DFT results

| formula | symmetry | system | experimental value | theory | remark | result |
|---|---|---|---|---|---|---|
| CdSe | P42/mnm | - | CdSe (P63mc): static permittivity = 9.7 (low frequency) | DFT-PBEsol | doubtful | total (electronic + ionic) dielectric constant 10.3 |
| ZrTaRu2 | P4/mmm | - | - | HSEsol | doubtful | ⟨v_F⟩ 7.356 10⁵ m/s |
| GaAg3Ca | I4mm, no. 107 | at the lattice parameters of BaAg3Ga | - | DFT-PBEsol | - | average DOS within approximately ±0.2 eV of the Fermi level 0.452 states/eV per atom |
| lithium tetrachlorozincate | P-42m, no. 111 | - | Li2ZnCl4 (Fd-3m): volume = 19.77 Å³/atom (diffraction) | DFT-PBEsol | - | mean atomic volume 22.5 A^3/atom |
| ZrSnI5Cl | P1, no. 1 | - | - | DFT-HSE06 | - | bulk modulus B_0 9 GPa |
| CuCo2Y2 | Immm, no. 71 | - | - | HSEsol | doubtful | mean atomic volume 18.4 A^3/atom |
| NbTiGe | I4/mmm, no. 139 | at the lattice parameters of TiVGe | - | DFT-r2SCAN | - | average nearest-neighbour interatomic distance 2.507 Å; ⟨d⟩ from the Nb site to its 8 NNs 2.620 Å |
| La4ZrPb3O4 | I4mm | - | - | HSE12s+SOC | - | computed bandgap energy 0.00 eV |
| fluorite ceria | - | -4.5% (110) biaxial strain | unstrained CeO2 (fluorite, Fm-3m): highest zone-centre phonon = 465 cm⁻¹ | DFT-PBEsol | without LO-TO splitting | ω_max(Γ) 515 1/cm |
| Li2H6SO3 | Amm2, no. 38 | - | - | HSE06+D3 | - | mean nearest-neighbor distance d_NN(S) 2.081 Å |
| ordered Ta0.5Nb0.5N | Pmc21, no. 26 | - | - | OFR2 | - | computed bandgap energy 0.00 eV |
| In2ScLuN4 | P2/m, no. 10 | - | - | PET-OMAD-S (machine-learned potential) | without LO-TO splitting | ω_max(Γ) 581 1/cm |
| Al4CdAs4S | R3m, no. 160 | +1% (10-10) biaxial strain | - | DFT-PBEsol | - | lowest zone-center optical phonon frequency (negative if imaginary) 40.40 1/cm |
| NiLaY2 | P4mm, no. 99 | - | - | PET-OMat-S (machine-learned potential) | - | lowest zone-center optical phonon frequency (negative if imaginary) 58.60 1/cm |
| Pb3CdSe4 | C2/m | - | - | PET-OMAD-S (machine-learned potential) | - | enthalpy of formation -0.51 eV atom⁻¹ |
| MgPt4PdSb | P4/mmm | - | - | r2SCAN+SOC | - | enthalpy of formation -0.49 eV atom⁻¹ |
| Zn2Ag2Y | I4/mmm, no. 139 | -2.4% (110) biaxial strain | - | HSEsol | - | mean atomic volume 18.4 A^3/atom |
| RhMnHf2 | P4/mmm, no. 123 | - | - | DFT-PBEsol | - | mean atomic volume 15.9 A^3/atom |
| silicon | C2/m, no. 12 | - | Si (Fd-3m): volume = 20.02 Å³/atom (298 K, diffraction) | PET-OMAD-S (machine-learned potential) | - | mean atomic volume 20.8 A^3/atom |
| Sr2N2Cl | C2/c | -3% biaxial strain in the (001) plane | - | DFT-PBEsol | without LO-TO splitting | ω_max(Γ) 1309 1/cm |
| indium monosulfide | Pnnm, no. 58 | -4.5% (010) biaxial strain | - | DFT-r2SCAN | - | energy relative to the unstrained structure 19.85 meV per atom; avg. in-plane stress (+ = tension) -3.004 GPa |
| GaAl2Pt3Y6 | C2, no. 5 | - | - | DFT-r2SCAN | - | average DOS within approximately ±0.4 eV of the Fermi level 0.753 states/eV per atom; maximum zone-centre vibrational frequency of the computational cell 296.7 1/cm; Y2PtAl–Y2PtGa mixing energy (Amm2 endmembers as reference) -2.051 meV per atom |
| chalcopyrite CuBS2 | - | +0.75% (100) biaxial strain | - | DFT-r2SCAN | - | lowest zone-center optical phonon frequency (negative if imaginary) 102.8 1/cm; one-third of the trace of the high-frequency dielectric tensor 7.780; isotropically averaged refractive index n(λ → ∞) 2.789 |
| WTiS2Se2 | Cm, no. 8 | - | - | r2SCAN+rVV10 | - | ⟨d⟩ from the Ti site to its 6 NNs 2.496 Å |
| In6PSb2As3 | C2, no. 5 | - | - | DFT-r2SCAN | - | mean separation ⟨d⟩ between arsenic and its 4 closest neighbors 2.658 Å; mean separation ⟨d⟩ between antimony and its 4 closest neighbors 2.801 Å |
| TiSn4S4Se6 | P3m1, no. 156 | under biaxial strain of +2.25% in the (0001) plane, other dimensions fixed | - | SevenNet-l3i5+D3(BJ) (machine-learned potential) | without LO-TO splitting | ω_max(Γ) 299 1/cm |
| BAl3Sb4 | R3m | at 1.5 GPa | - | DFT-r2SCAN | - | mean atomic volume 26.1 A^3/atom |
| AcK2SbSe4 | P2/m, no. 10 | - | - | DFT-PBEsol | without LO-TO splitting | ω_max(Γ) 164 1/cm |
| GaCsC2S6 | R-3, no. 148 | - | - | PET-OMat-S (machine-learned potential) | - | isotropic shear modulus μ (Hill approximation) 8.68 GPa; E_Hill 22.91 GPa; elastic stiffness coefficient c11 48.83 GPa; elastic stiffness coefficient c12 11.92 GPa; elastic stiffness coefficient c13 11.52 GPa; elastic stiffness coefficient c33 28.37 GPa |
| Sc3MgO | Pm-3m, no. 221 | - | - | SevenNet-l3i5 (machine-learned potential) | - | mean atomic volume 18.0 A^3/atom |
| HgK2SiSe4 | I-42m, no. 121 | - | - | DFT-r2SCAN | - | lowest zone-center optical phonon frequency (negative if imaginary) 33.96 1/cm; one-third of the trace of the high-frequency dielectric tensor 5.195; isotropically averaged refractive index n(λ → ∞) 2.279; n_e − n_o 0.449 |
| Cd3BeTe3Se | R3m, no. 160 | - | - | MACE-MPA-0+D3(BJ) (machine-learned potential) | - | isotropic shear modulus μ (Hill approximation) 14.24 GPa; E_Hill 38.84 GPa; maximum zone-centre vibrational frequency of the computational cell 428.1 1/cm; BeCd3Se4–BeCd3Te4 mixing energy (P-43m endmembers as reference) 11.82 meV per atom; Poisson's ratio (Voigt–Reuss–Hill average) 0.364; polycrystalline P-wave velocity 3.428 km s⁻¹ |